Computed values

Crystal  Symmetry  System  Functional  Result  experiment
Na3As-type Na3P  -  +2% isotropic strain within the (0001) plane  GW (G0W0@PBE)  calculated Eg^dir 0.918 eV  -
Ba  I4/mmm  -  PET-MAD-S 1.6 (machine-learned potential)  E − E_bcc -1.05 meV atom⁻¹  -
TiCrC2  R-3m  -  PET-OMat-S (machine-learned potential)  bulk modulus B0 232 GPa  -
ZnCdTe2  P-4m2  -  Stillinger-Weber (force field)  cell volume per atom 31.1 A^3/atom  -
alpha-MoB2  -  pressurized to 5 GPa  DFT-PBEsol  cell volume per atom 8.5 A^3/atom  MoB2 (P6/mmm) at ambient pressure: volume = 8.27 Å³/atom (diffraction)
AgGa  No. 187  -  DFT-r2SCAN  cell volume per atom 17.0 A^3/atom  AgGa (Pm-3m): volume = 15.94 Å³/atom (diffraction)
rock-salt SrTe  Fm-3m  -  DFT-PBEsol  a-axis lattice constant 6.614 Å; volumetric mass density 4.940 g/cm³; avg. NN distance rNN 3.307 Å; mean interatomic distance between strontium and its 6 nearest neighbouring atoms 3.307 Å  a = 6.65 Å (rock salt), density = 4.83 g/cm³ (rock-salt)
B2NAs  No. 115  ε_[110] = +1.5%, uniaxial  revTPSS  energy relative to the unstrained structure 2.082 meV atom⁻¹; stress along the uniaxial loading direction (positive for tension) 4.858 GPa  -